Crystal & Symmetry & Case & Method & Remark & Result & measured \\
\hline
C4H6N4O3S2 & P-1 & at a pressure of 2 GPa & r2SCAN+D3(BJ)-ATM & doubtful: the cell isn't fully relaxed & average volume per atom 9.6 Å³ per atom & C4H6N4O3S2 (P-1) at ambient pressure: volume = 10.81 Å³/atom (100 K, diffraction) \\
Ga2ZnCuRh4 & P4/mmm & - & DFT (PBEsol) & - & density of states within about 0.2 eV of the Fermi energy 0.637 states/eV per atom & - \\
Rh2W & I4/mmm & - & AM05 & - & formation energy -0.16 eV/atom & - \\
Sc2MnAgC & P4/mmm & - & DFT-LDA & not the ground state; doubtful & bulk modulus 148 GPa & - \\
Sb3Ga4P6As & R3m & - & MACE-MPA-0 (machine-learned potential) & - & average volume per atom 26.2 Å³ per atom & - \\
Hg2PdTi & P4/mmm & - & AM05 & not the ground state & density of states within about 0.2 eV of the Fermi energy 1.068 states/eV per atom; near-E_F spin polarization 25.83 %; maximum local spin moment 1.075 μB & - \\
Rb3KCu2Sb2 & Pm & -2.4% uniaxial strain along [100] & DFT (PBEsol) & - & total energy per atom referenced to zero strain 0.723 meV/atom; uniaxial stress (tension positive) -0.260 GPa & - \\
Hf4Pt3Co & Pm & - & r2SCAN+rVV10 & - & formation energy -0.96 eV/atom & - \\